Simulation summary

crystal & space group & case & functional & remark & computed energy band gap [eV] & experiment \\
\hline
wurtzite gallium phosphide & - & - & GW (G0W0 from PBE) & - & 2.14 & GaP (wurtzite, P63mc): band gap 2.13 eV (nanostructure, 4 K) \\
W4Mo & R-3m & +2% biaxial strain in the (0001) plane & PBEsol & - & 0.00 & - \\
YSc$_{3}$In$_{2}$N$_{6}$ & Cm & ε_[100] = -0.75%, uniaxial & WC & - & 0.90 & - \\
TaTiRu$_{2}$ & P4/mmm & - & LDA & - & 0.00 & - \\
CdZnSSe & P3m1 & - & PW91 & - & 0.68 & Cd0.5Zn0.5S0.5Se0.5 (wurtzite, P63mc): band gap 2.45 eV (film, 300 K, optical transmission) \\
fluorite-type nickel disilicide & - & ε_[111] = +1%, uniaxial & PBE & - & 0.00 & - \\
Hf$_{2}$ZrTiN$_{4}$ & P2/m & (001) biaxial strain, ε = +1% & PBEsol & - & 0.00 & - \\
BaSrTi$_{2}$O$_{6}$ (BST50) & Fm$\bar{3}$m & - & WC & - & 1.81 & Ba0.5Sr0.5TiO3 (alloy, Pm-3m): optical gap 3.2 eV (film, spin-coated at 8000 rpm on Si(100), annealed 850 C, reflectance Tauc plot) \\
SiGe5N8 & Pm & +0.75% biaxial strain in the (001) plane & HSE06@PBE & - & 3.93 & - \\
La$_{2}$ScAlO$_{6}$ & C2/m & - & PBEsol & - & 3.91 & - \\
GaAl$_{5}$N$_{6}$ & P3m1 & constrained to the InAl$_{5}$N$_{6}$ lattice & GW (G0W0 from PBE) & - & 4.44 & - \\
half-Heusler PtMnSb & - & - & LDA & - & 0.00 & - \\
PbTi$_{2}$SnO$_{6}$ & P4/mmm & - & PBE & - & 1.23 & - \\
ferroelectric LiNbO3 & R3c & +2.4% biaxial strain in the (11-20) plane, other dimensions held & HSE06@PBE & - & 5.39 & unstrained LiNbO3 (R3c): band gap 4.0 eV (approximate value) \\
Mg2CdZnO4 & P4/mmm & +2% uniaxial strain along [110], other dimensions held & PBE & doubtful: the gap is so narrow that the bands may be crossed or inverted & 0.09 & - \\
O3-sodium cobalt oxide & R$\bar{3}$m & under an applied pressure of 20 GPa & PBE & doubtful & 1.08 & - \\